Ni3TeO6 (R3) by GGA-PBE → largest local spin magnetic moment μ_spin 1.577 μB [lab value: ordered moment 2.03 μB (for Ni, neutron powder diffraction)]